When trigonal Al1 Ga2 In3 Sb6 (P3m1, no. 156) is calculated with PET-MAD-S 1.6 (machine-learned potential), the volume is 32.0 Å³ per atom. When monoclinic Ge1 O6 Si2 (C2, no. 5) (+0.8% biaxial strain in the (001) plane) is calculated with rigid-ion Morse (force field), the volume is 13.9 Å³ per atom. When tetragonal Ge1 Pt2 Si1 Ti2 (P-4m2, no. 115) (+0.8% biaxial strain in the (001) plane) is calculated with GGA-PBE (remark: doubtful), the electron effective mass is 0.53 electron masses. When Ca2AgSn (Amm2) (-2.4% uniaxial strain along [001], other dimensions held) is calculated with GGA-PBE, the density of states within about 0.2 eV of the Fermi level is 0.499 states/eV per atom. When monoclinic Cu1 Se2 Y1 (P2_1/c, no. 14) (+1.5% biaxial strain in the (100) plane) is calculated with PET-OMat-S+D3(BJ) (machine-learned potential), the energy relative to the unstrained cell is 3.428 meV/atom and the mean in-plane stress, positive in tension is 1.796 GPa. We ran PBE+D3 on BiSbS3 (R3m) (remark: without LO-TO splitting) and found that its highest zone-center phonon is 272 cm⁻¹. We ran Stillinger-Weber (force field) on monoclinic S1 Te3 Zn4 (Cm, no. 8) (+1% uniaxial strain along [010]) and found that its energy relative to the unstrained cell is 0.647 meV/atom and its uniaxial stress, positive in tension is 0.784 GPa. When a 2D sheet of Ge2 S5 Sb1 Sc1 is calculated with HSE, the calculated smallest direct gap is 1.182 eV. When hexagonal Ge1 Pt6 Si2 (P-62m, no. 189) (+1% biaxial strain in the (0001) plane) is calculated with PET-OMat-S (machine-learned potential), the volume is 15.3 Å³ per atom. When SrFeCO2 (P4/mmm) (spins ferromagnetic) is calculated with MS2, the density of states within about 0.4 eV of the Fermi level is 0.554 states/eV per atom, the spin polarisation near the Fermi level is -19.33 % and the largest spin moment on one atom is 1.320 μB. We ran HSE06@PBE on a 2D sheet of O4 Pb1 Sn3 and found that its calculated smallest direct gap is 3.602 eV. When orthorhombic Pd1 Th1 (Pnma, no. 62) is calculated with GGA-PBEsol, the volume is 23.5 Å³ per atom. In the lab, it shows a volume of 24.25 Å³/atom (diffraction). We ran PBE0@PBE on a sheet of BiSbSeTe2 and found that its electron affinity is 4.10 eV. We ran GGA-PBE on monoclinic Co1 Ni2 Pt1 Si4 (P2_1/m, no. 11) (-1.6% biaxial strain in the (001) plane) and found that its longest distance from Co to its first shell of neighbours is 2.847 Å and its strain normal to the (001) plane is 1.482 %. When TaSi5C6 (P3m1) (+2% biaxial strain in the (0001) plane) is calculated with GGA-PBE, the lattice constant a is 3.201 Å, the lattice constant c is 15.64 Å, the density is 4.707 g/cm³, the mean distance to the nearest neighbour is 1.932 Å, the shortest distance from Si to its first shell of neighbours is 1.903 Å and the longest distance from Si to its first shell of neighbours is 1.945 Å. We ran EAM (force field) on cubic Ni (nickel) (Fm-3m, no. 225) and found that its shear modulus (Hill average) is 85.47 GPa, its Young's modulus (Hill average) is 221.3 GPa, its elastic constant C11 is 244.4 GPa, its elastic constant C12 is 147.2 GPa and its elastic constant C44 is 124.7 GPa. Experimentally, it has a shear modulus of 76 GPa (typical value), a Young's modulus of 199.5 GPa (soft), a C11 of 250 GPa (single crystal, 298 K, demagnetised), a C12 of 147.3 GPa (fcc) and a C44 of 125 GPa (fcc). We ran PET-OMat-S (machine-learned potential) on rhombohedral Cl12 Cs4 Ge1 Hf1 (R-3m, no. 166) and found that its formation energy is -1.92 eV per atom. We ran GGA-PBE on orthorhombic Al3 Ga1 Ti4 (Pmmm, no. 47) (+0.5% biaxial strain in the (010) plane) and found that its density of states at the Fermi level is 0.866 states/eV per atom and its mean in-plane stress, positive in tension is 1.114 GPa. When trigonal Al1 Ga5 Sb6 (P3m1, no. 156) is calculated with r2SCAN+rVV10, the hole mass (harmonic mean over directions) is 0.096 m_e. We ran HSE on tetragonal As1 In2 P1 (P-4m2, no. 115) and found that its calculated band gap is 0.97 eV. We ran GGA-PBEsol on cubic hafnium pyrovanadate (Pa-3, no. 205) (+2.4% biaxial strain in the (111) plane) and found that its energy relative to the unstrained cell is 7.688 meV/atom and its mean in-plane stress, positive in tension is 3.202 GPa. When cubic Bi3 Sr4 (I-43d, no. 220) is calculated with GGA-PBEsol (remark: doubtful: it includes the strain energy of another functional's geometry), the formation energy is -0.91 eV per atom. When monoclinic Pt1 Si3 Zr4 (Pm, no. 6) is calculated with GGA-PBE, the density of states within about 0.2 eV of the Fermi level is 0.685 states/eV per atom. We ran revPBE+D3 on 4H-cadmium telluride (P6_3mc, no. 186) and found that its hole mass (harmonic mean over directions) is 0.196 m_e. As measured, CdTe (F-43m) has a hole mass of 0.63 m_e.